DFT results

InZn2 (space group C2/m)
functional: LDA
enthalpy of formation: 0.12 eV/atom

cubic AlPt3
functional: RPA@r²SCAN
enthalpy of formation: -0.70 eV/atom
lab value: AlPt3 (P4/mbm): formation enthalpy = -0.7255 eV/atom (quoted from the de Boer 1988 and Pretorius 1991 compilations)

AgCr4NiSe8 (space group F-43m)
functional: r²SCAN
remark: doubtful
enthalpy of formation: -0.64 eV/atom

YTiRu2 (space group P4/mmm)
functional: PET-OMat-S (machine-learned potential)
enthalpy of formation: -0.46 eV/atom

Mn2MgP2 (space group P-3m1)
functional: PBEsol
enthalpy of formation: -0.47 eV/atom

Al3In2As4Sb (space group R3m)
functional: LDA
enthalpy of formation: -0.27 eV/atom

Bi2Mg2LiK (space group P4mm)
functional: LAK
enthalpy of formation: -0.39 eV/atom

Ni2HfSi2 (space group I4/mmm)
functional: r²SCAN+rVV10
enthalpy of formation: -0.79 eV/atom

Ge6S5Se (space group C2/m)
functional: PBEsol
enthalpy of formation: -0.27 eV/atom

Zn2PtTi3 (space group P-3m1)
functional: r²SCAN+D3(BJ)-ATM
enthalpy of formation: -0.43 eV/atom

AgLa2Ba (space group P4mm)
functional: PBEsol
enthalpy of formation: -0.06 eV/atom

VTaCN (space group P-3m1)
functional: LDA
enthalpy of formation: -0.94 eV/atom

InAgCa2Te4 (space group I-42m)
functional: r²SCAN+D4
enthalpy of formation: -0.94 eV/atom

PdRb2SeS (space group C2/m)
functional: SCAN+rVV10
enthalpy of formation: -1.07 eV/atom

Mg3Rh2Ba (space group P6/mmm)
functional: PBEsol
enthalpy of formation: -0.22 eV/atom

Y2Ag4GaSi3 (space group Amm2)
functional: LDA
remark: doubtful: it includes the strain energy of another functional's geometry
enthalpy of formation: -0.48 eV/atom